First-principles data

When SiAs4Se8 in F-43m is calculated with r2SCAN+rVV10, the calculated direct band gap is 1.40 eV.
When Pd2BaO3 in I41/amd is calculated with r²SCAN, the calculated direct band gap is 1.48 eV.
We ran r²SCAN on TaSrSbO6 in P-31c and found that its calculated direct band gap is 3.88 eV and its calculated band gap in the presence of spin-orbit coupling is 3.77 eV.
We ran r2SCAN+U on La2NiPdO6 in R-3 and found that its calculated direct band gap is 1.87 eV.
We ran r2SCAN+rVV10 on α-MoHg2O4 and found that its calculated direct band gap is 1.98 eV and its calculated band gap in the presence of spin-orbit coupling is 1.88 eV.
We ran r²SCAN on cubic perovskite TaKO3 and found that its calculated direct band gap is 3.26 eV and its calculated band gap in the presence of spin-orbit coupling is 2.48 eV. Experimentally, it has a smallest direct gap of 4.15 eV (295 K, spectroscopic ellipsometry) and a band gap of 3.5 eV (perovskite).
When PbFCl-type NdOCl is calculated with r²SCAN (remark: 4f levels left out), the calculated direct band gap is 5.19 eV. As measured, NdOCl (P4/nmm) has a band gap of 4.57 eV (nanostructure).
We ran r²SCAN on InLaTeO6 in P-31c and found that its calculated direct band gap is 3.74 eV and its calculated band gap in the presence of spin-orbit coupling is 3.68 eV.
When PbS2 in Pa-3 is calculated with r2SCAN+rVV10, the calculated direct band gap is 1.32 eV and the calculated band gap in the presence of spin-orbit coupling is 0.68 eV.
When SmKP2S6 in P21 is calculated with r²SCAN (remark: 4f levels left out), the calculated direct band gap is 2.95 eV.
We ran r²SCAN on BaC4O4 in I4/mcm and found that its calculated direct band gap is 3.12 eV.
We ran r2SCAN+rVV10 on AlGaMnSe4 in I-4 and found that its calculated direct band gap is 2.29 eV.
When GaK3O3 in C2/m is calculated with r²SCAN, the calculated direct band gap is 3.33 eV.
We ran r2SCAN+rVV10 on ordered CdTe0.5S0.5 in I-42d and found that its calculated direct band gap is 1.18 eV and its calculated band gap in the presence of spin-orbit coupling is 1.06 eV.
We ran r²SCAN on Zn2Ge3O8 in C2/m and found that its calculated direct band gap is 2.94 eV.
We ran r2SCAN+rVV10 on CdSe in R3m and found that its calculated direct band gap is 1.06 eV. In experiments on CdSe (P63mc), the band gap is 1.74 eV (300 K).